DFT results

Formula, Space group, System, Theory, Remark, Result, measured
InSb2Se, P-1, "(010) surface, 13.9 Å film", HSE06, -, calculated minimum vertical band gap 1.317 eV, -
Mg2Zn3S3Te2, R3m, "(11-20)-oriented surface, 6.1 Å thick film", PBEsol, -, calculated minimum vertical band gap 2.293 eV, -
Mg2CdZnSe4, Cm, "(010)-oriented surface, 4.2 Å thick film", HISS, -, calculated minimum vertical band gap 4.006 eV, -
AgIn2SbTe2, Cmc21, -, HSE06, -, calculated minimum vertical band gap 0.525 eV; hole effective mass (harmonic mean over directions) 0.757 m0, -
GaBiTe2, R-3m, "(10-10)-oriented surface, 5.1 Å thick film", TASK, -, calculated minimum vertical band gap 0.371 eV, -
Hf2SnSe6, P-31m, -, HSE06+D3, -, calculated minimum vertical band gap 1.206 eV, -
Pb5Sn2S7, P-1, "(010)-oriented surface, 13.0 Å thick film", HSE06, -, calculated minimum vertical band gap 1.393 eV, -
KBiS2, P-3m1, "(11-20)-oriented surface, 8.1 Å thick film", HSE06, -, calculated minimum vertical band gap 2.665 eV, "bulk KBiS2 (alloy, Fm-3m): band gap 1.23 eV (diffuse reflectance)"
La5PAs4, Immm, "(010) surface, 6.1 Å film", HSE06, -, calculated minimum vertical band gap 0.415 eV, -
SrAlSiH, P3m1, "(11-20)-oriented surface, 16.8 Å thick film", HSE06, -, calculated minimum vertical band gap 1.516 eV, -
Ge9C, Imm2, "(100) surface, 7.7 Å film", WC, doubtful: the gap is so narrow that the bands may be crossed or inverted, calculated minimum vertical band gap 0.372 eV, -
BiInSb2Te6, Pm, -, MGGAC, -, calculated minimum vertical band gap 0.936 eV, -
LiNbIrAl, F-43m, -, rev-vdW-DF2, doubtful: the gap is so narrow that the bands may be crossed or inverted, calculated minimum vertical band gap 0.840 eV, -
RbSrCl2Br, P4/mbm, "(100) surface, 7.6 Å film", WC, -, calculated minimum vertical band gap 4.503 eV, -
CdSiSb2, I-42d, "(110)-oriented surface, 6.7 Å thick film", HISS, -, calculated minimum vertical band gap 0.653 eV, -
In2SeS, P63mc, -, HISS, -, calculated minimum vertical band gap 1.766 eV; hole effective mass (harmonic mean over directions) 0.340 m0, -
Ga3NP2, I-4m2, "(100)-oriented surface, 7.3 Å thick film", HSE06, -, calculated minimum vertical band gap 1.377 eV, -
MgCN2, -, "(11-20) film, about 8 Å thick, with Zn for the outermost Mg", LDA, -, calculated minimum vertical band gap 3.067 eV, -
ZnV2O6, Amm2, "(110)-oriented surface, 7.4 Å thick film", PBEsol, -, calculated minimum vertical band gap 2.074 eV, "bulk ZnV2O6 (C2/m): smallest direct gap 2.6 eV (powder, diffuse reflectance)"
γ-TeO2, -, "(100)-oriented surface, 4.3 Å thick film", HSE06, -, calculated minimum vertical band gap 4.843 eV, "bulk TeO2 (alpha-TeO2 (paratellurite), P41212): smallest direct gap 3.79 eV (powder, diffuse reflectance spectroscopy)"
MgZn5O6, C2/m, "(100)-oriented surface, 12.8 Å thick film", r2SCAN, -, calculated minimum vertical band gap 1.620 eV, -
Ta2S3, -, "(110)-oriented film, about 11 Å thick, with vanadium in place of the outermost tantalum", PBEsol, doubtful: the gap is so narrow that the bands may be crossed or inverted, calculated minimum vertical band gap 0.057 eV, -
Sr2GeO4, P21/m, "(110)-oriented surface, 7.9 Å thick film", HSE06, -, calculated minimum vertical band gap 3.890 eV, -
Rb2Ni3S4, Fmmm, -, r2SCAN+rVV10, -, calculated minimum vertical band gap 1.185 eV, -
Sr4PbSe5, I4/m, "(100)-oriented surface, 19.6 Å thick film", BEEF-vdW, -, calculated minimum vertical band gap 2.027 eV, -
Pb3SSeTe, C2/m, "(110)-oriented surface, 12.4 Å thick film", r2SCAN, -, calculated minimum vertical band gap 1.256 eV, -
LiInF3, P-1, -, HISS+SOC, -, calculated minimum vertical band gap 5.508 eV; hole effective mass (harmonic mean over directions) 1.514 m0, -
ScBr3, R-3, -, HSE06+D3, -, calculated minimum vertical band gap 4.499 eV, "optical gap 3.5 eV (p to d band edge, approximate, optical absorption)"
YWN3, C2/m, "(010)-oriented surface, 7.1 Å thick film", PBEsol, -, calculated minimum vertical band gap 0.811 eV, -
BeZnS2, Pmn21, "(010)-oriented surface, 21.7 Å thick film", HSE12s, -, calculated minimum vertical band gap 3.992 eV, -
CsAuH3, I4/mmm, "(100) surface, 9.3 Å film", PBEsol, -, calculated minimum vertical band gap 2.694 eV, -
Mg2AuGaSe4, I-42m, "(100)-oriented surface, 5.9 Å thick film", PBEsol, -, calculated minimum vertical band gap 1.575 eV, -